* ScSbTi4O11 (space group Cm, No. 8): HSE06 highest Γ-point phonon frequency of the simulation cell 955.1 1/cm
* BaMnGe (space group P4/nmm, No. 129), -1% biaxial strain in the (100) plane: GGA-PBEsol average DOS within approximately ±0.2 eV of the Fermi level 0.838 states/eV per atom, electron spin polarization in an energy window around EF -40.15 %, maximum spin magnetic moment on a single atom 2.346 μB, strain energy 1.008 meV per atom, average in-plane stress (tensile positive) -0.547 GPa; vs experiment: unstrained BaMnGe (P4/nmm): ordered moment 3.7 μB (powder, for Mn, neutron diffraction)
* NaAuCdS2 (space group P3m1): PET-OMat-S (machine-learned potential) atomic volume 23.2 Å³/atom
* RaCu2Cl6 (space group Immm, No. 71): HSE06 (remark: doubtful: it relaxed to a cell whose proportions differ from the given one's by over 8%) average DOS within approximately ±0.2 eV of the Fermi level 0.157 states/eV per atom
* ordered Sn0.5Si0.5O2 (space group Pmn2_1, No. 31): rigid-ion Morse (force field) atomic volume 10.1 Å³/atom
* Sc6CoPtCu4 (space group C2/m): GGA-PBEsol average DOS within approximately ±0.4 eV of the Fermi level 0.717 states/eV per atom, modulus of rigidity (Hill average) 46.17 GPa, VRH Young's modulus 121.6 GPa, highest Γ-point phonon frequency of the simulation cell 266.5 1/cm, ΔH_mix relative to Sc3CoCu2 (Cmmm) and Sc3PtCu2 (Cmmm) 3.500 meV per atom, Poisson's ratio from the Hill-averaged bulk and shear moduli 0.317
* IrGa2 (space group P-62m, No. 189): PET-MAD-S 1.6 (machine-learned potential) formation energy from the elements -0.41 eV per atom
* ZnY2ScN (space group P4/mmm, No. 123): PET-OMAD-S (machine-learned potential) elastic constant C44 65.10 GPa, Poisson's ratio from the Hill-averaged bulk and shear moduli 0.214, polycrystalline longitudinal sound velocity 5.856 km/s, aggregate shear-wave velocity VS 3.534 km/s, θD from the mean sound velocity 433.1 K
* BiO2 (space group C2/c, No. 15): MACE-MPA-0 (machine-learned potential) formation energy from the elements -1.17 eV per atom
* GaAlBSbP2 (space group C2, No. 5): GW (G0W0@HSE06) calculated bandgap energy 1.05 eV
* gamma-Ni2SiO4, -1.5% biaxial strain in the (111) plane: r2SCAN0 (remark: doubtful) calculated bandgap energy 6.35 eV
* Cs2CaMgBi2 (space group P-4m2, No. 115): r²SCAN electron effective mass m* 0.14 mₑ
* gamma-TeO2 (space group P2_12_12_1, No. 19), -2.4% uniaxial strain along [100]: GGA-PBEsol atomic volume 14.8 Å³/atom; vs experiment: unstrained TeO2 (P212121): volume 15.23 Å³/atom (diffraction)
* KCaI3 (space group R-3, No. 148): GGA-PBEsol atomic volume 43.6 Å³/atom
* Pt2CuSi (space group P4/mmm, No. 123): GGA-PBEsol atomic volume 13.5 Å³/atom
* ordered In0.4Ga0.4Al0.2P (space group I-4m2, No. 119), on the lattice of In2Ga2AlAs5: r²SCAN (remark: without LO-TO splitting) top zone-centre optical mode 393 1/cm
* MgMoRh2 (space group P4/mmm): TM average DOS within approximately ±0.2 eV of the Fermi level 0.698 states/eV per atom
* MgSiF6 (space group R-3, No. 148): HLE16 electron effective mass m* 0.75 mₑ
* W3NbC4 (space group Amm2, No. 38): LDA atomic volume 10.4 Å³/atom
* ordered Nb0.5Ta0.5Mo2 (space group Cmmm, No. 65): optB86b-vdW average DOS within approximately ±0.2 eV of the Fermi level 0.454 states/eV per atom
* ordered Rb0.5K1.5ZnAsH (space group Pm, No. 6), -2.4% uniaxial strain along [001]: r²SCAN calculated bandgap energy 2.02 eV
* LuCu4In (space group F-43m, No. 216): r²SCAN bulk modulus B 121 GPa
* ScAl2CNO (space group R-3m, No. 166), +3% uniaxial strain along [11-20]: GGA-PBEsol atomic volume 11.2 Å³/atom
* AlPGeS (space group P3m1, No. 156): rVV10 atomic volume 22.6 Å³/atom
* ordered Rb0.5Cs0.5PbAs (space group C2/m, No. 12): HSE06 formation energy from the elements -0.34 eV per atom
* CaInICl2 (space group Cmc2_1, No. 36): TASK calculated bandgap energy 4.38 eV
* LaAlSeS (space group Pm, No. 6), +1.6% biaxial strain in the (001) plane: HISS atomic volume 24.1 Å³/atom
* LiZrCu4 (space group F-43m, No. 216): BLYP formation energy from the elements -0.16 eV per atom
* 4H-Ag (space group P6_3/mmc, No. 194), -2.4% uniaxial strain along [11-20]: EAM (force field) strain energy 3.611 meV per atom, applied uniaxial stress (σ > 0 for tension) -2.981 GPa
* Pb5S4Te (space group P3m1): TM hole effective mass (harmonic mean over directions) 0.714 mₑ
* ZrTi2GeO8 (space group I-4, No. 82): MACE-MPA-0 (machine-learned potential) formation energy from the elements -2.83 eV per atom
* AlSb, +1.5% shear strain between [110] and [001]: GGA-PBEsol strain energy 0.764 meV per atom, σ_shear 0.558 GPa